First-principles data

| Compound | Space group | Theory | Volume [Å³/atom] | experiment |
|---|---|---|---|---|
| Ca2 O4 Pb1 | Pbam | r2SCAN+rVV10 | 13.7 | volume 13.73 Å³/atom (diffraction) |